crystal & symmetry & case & theory & remark & result & experimental value \\
\hline
(110)-oriented Ba1 Cs2 O8 Pb1 V2 surface & P2$_{1}$, #4 & - & DFT (r2SCAN) & - & γ$_{surf}$ 0.34 J/m² & - \\
D022 TaPd3 & I4/mmm & (111) surface & DFT (r2SCAN) & - & γ$_{surf}$ 2.24 J/m² & - \\
Cs2 Ge1 Mg1 Te4 & C2/c, #15 & - & r²SCAN+rVV10 & - & cell volume per atom 40.9 Å^3/atom & - \\
PdPtS2 & Pmna & - & DFT (r2SCAN) & - & magnetic moment per atom 0.00 μB/atom & - \\
Al2 Bi3 Ge2 K1 O24 Te4 & P$\bar{3}$, #147 & temperature: 300 & Boltzmann equation in PET-MAD, on a structure that the potential relaxed and DFT didn't & - & fractional contribution of the wave-like channel to κ$_{ph}$ at T = 300 K from the BTE using a machine-learning potential (MLP) 13.19 %; τ$_{4ph}$⁻¹/τ$_{tot}$⁻¹ for heat-carrying phonons at T = 300 K (machine-learned potential, Boltzmann equation) 5.3 %; cutoff MFP giving half of the total lattice thermal conductivity at 300 K by the BTE with a machine-learned force field 12.1 nm; a-axis lattice thermal conductivity at 300 K (BTE, machine-learned potential) 4.26 W/m·K; MLIP-based phonon thermal conductivity in the b direction at 300 K from Boltzmann transport theory 4.26 W/m·K; MLIP-based BTE lattice thermal conductivity along c at 300 K 0.78 W/m·K & - \\
Cu3 Si1 Te3 & P$\bar{3}$1m, #162 & - & hybrid DFT (HSE06) & - & theoretical smallest valence-to-conduction band separation at the same k-point 0.36 eV & - \\
Bi2 Te3 & P$\bar{3}$m1, #164 & - & vdW-DF-cx & - & mass density 7.65 g cm⁻³; decomposition energy ΔE$_{d}$ (compound minus competing phases) 11 meV/atom & Bi2 Te3 (tellurobismuthite, R-3m): density = 7.815 g/cm³ \\
Hf2 N3 Sc1 & P6$_{3}$mc, #186 & - & DFT (r2SCAN) & - & magnetic moment per atom 0.00 μB/atom & - \\
Ag5 Al1 Zn4 & R$\bar{3}$m, #166 & - & DFT (r2SCAN) & - & formation energy -0.03 eV per atom & - \\
(110)-oriented Gd1 H2 O2 Y1 surface & Pmc2$_{1}$, #26 & - & DFT (r2SCAN) & - & γ$_{surf}$ 0.79 J/m² & - \\
Ge1 Ni1 Ta1 & Pnma, #62 & - & DFT (r2SCAN) & - & rigidity modulus 83 GPa; Young's modulus E 221 GPa & - \\
Mo1 Se1 Te1 & R3m, #160 & - & vdW-DF-cx & - & mass density 7.54 g cm⁻³; decomposition energy ΔE$_{d}$ (compound minus competing phases) 23 meV/atom & - \\
CrTaO4 & P-421m & - & r²SCAN+U & - & rigidity modulus 116 GPa; Young's modulus E 298 GPa & CrTaO4 (alloy, P42/mnm): shear modulus = 107 GPa, Young's modulus = 268 GPa \\
Bi1 Rh1 Zr1 & P6$_{3}$mc, #186 & temperature: 300 & Boltzmann equation in PET-MAD, on a structure that the potential relaxed and DFT didn't & - & mean phonon thermal conductivity κ$_{ph}$ at 300 K from the Peierls-Boltzmann equation with a learned interatomic potential 4.38 W/m·K; lattice thermal conductivity (LTC) along the highest-LTC direction, MLFF-based BTE, 300 K 4.83 W/m·K; smallest eigenvalue of κ$_{lat}$ (ML potential, phonon BTE, T = 300 K) 3.48 W/m·K; κ$_{L}$,max/κ$_{L}$,min at 300 K (MLIP, BTE) 1.39; Tr(κ$_{L}$)/3 of the isotope-pure crystal at 300 K from the phonon Boltzmann equation with an ML interatomic potential 4.40 W/m·K; mode-averaged relative phonon linewidth ⟨Γ/ω⟩ (MLFF + BTE, 300 K) 1.00 % & - \\
Ni1 O3 Pt1 & R$\bar{3}$, #148 & - & r²SCAN+U & - & theoretical E$_{g}$ 2.30 eV & - \\
O1 S1 Sc2 & R3m, #160 & - & DFT (r2SCAN) & - & mass density 4.01 g cm⁻³; decomposition energy ΔE$_{d}$ (compound minus competing phases) 140 meV/atom; E$_{coh}$ 5.99 eV per atom & - \\
zinc-blende GaP & F$\bar{4}$3m, #216 & temperature: 300, bands: hse06, carriers: holes, doping: 19 & derived from HSE06 and from r²SCAN's bands fitted to HSE06's (with spin-orbit coupling) & - & theoretical E$_{g}$^SOC 2.23 eV & band gap = 2.26 eV (approximate) \\
Ba4SrFeTa2O12 & Cm & - & r²SCAN+U & the magnetic order is undecided & magnetic moment per atom 0.20 μB/atom & - \\
Rb1 Sb2 Zn2 & P$\bar{3}$m1, #164 & - & DFT (r2SCAN) & - & cell volume per atom 29.7 Å^3/atom & - \\
Cu3 Ge1 & P6$_{3}$/mmc, #194 & - & DFT (r2SCAN) & - & formation energy 0.09 eV per atom & - \\
Li1 Mg1 O1 & P$\bar{3}$m1, #164 & - & DFT (r2SCAN) & - & formation energy -1.80 eV per atom & - \\
Cs2WO3(TeO3) & Pnma & (001) surface & DFT (r2SCAN) & - & ionization potential (IP) 5.69 eV & - \\
Hf2 N4 Zr1 & Cmcm, #63 & - & DFT (r2SCAN) & - & compression modulus 246 GPa & - \\
Al1 Be2 Cu1 O4 & P$\bar{3}$m1, #164 & - & r²SCAN+U & - & rigidity modulus 114 GPa; Young's modulus E 289 GPa & - \\
(100)-oriented Au1 Ir9 Sb10 Sc2 Zr8 surface & Cm, #8 & - & r²SCAN+rVV10 & may be polar & γ$_{surf}$ 1.92 J/m² & - \\
O2 Si1 & I$\bar{4}$2d, #122 & temperature: 600 & DFT (r2SCAN) & - & κ$_{L}$ along c at 600 K (r2SCAN-BTE) 5.11 W/m·K & - \\
Cu6 Mg2 Si3 & Ibam, #72 & - & DFT (r2SCAN) & - & formation energy 0.06 eV per atom & - \\
Cd1 O6 Pt3 & Cmmm, #65 & temperature: 300 & Boltzmann equation in PET-MAD, on a structure that the potential relaxed and DFT didn't & - & mean phonon thermal conductivity κ$_{ph}$ at 300 K from the Peierls-Boltzmann equation with a learned interatomic potential 43.90 W/m·K; lattice thermal conductivity (LTC) along the highest-LTC direction, MLFF-based BTE, 300 K 57.76 W/m·K; smallest eigenvalue of κ$_{lat}$ (ML potential, phonon BTE, T = 300 K) 33.82 W/m·K; κ$_{L}$,max/κ$_{L}$,min at 300 K (MLIP, BTE) 1.71; Tr(κ$_{L}$)/3 of the isotope-pure crystal at 300 K from the phonon Boltzmann equation with an ML interatomic potential 44.96 W/m·K; mode-averaged relative phonon linewidth ⟨Γ/ω⟩ (MLFF + BTE, 300 K) 0.49 % & - \\
O3 W1 & P2/c, #13 & - & DFT (r2SCAN) & - & cell volume per atom 13.5 Å^3/atom & O3 W1 (P21/c): volume = 13.22 Å³/atom (diffraction) \\
Mo3 O14 V2 & P3, #143 & - & r²SCAN+rVV10 & - & compression modulus 62 GPa & - \\
Ba2HfNbO5N & P4mm & - & hybrid DFT (HSE06) & - & theoretical E$_{g}$ 2.87 eV & - \\
Rb2(SeH)I & R3m & - & r²SCAN+rVV10 & - & formation energy -1.18 eV per atom & - \\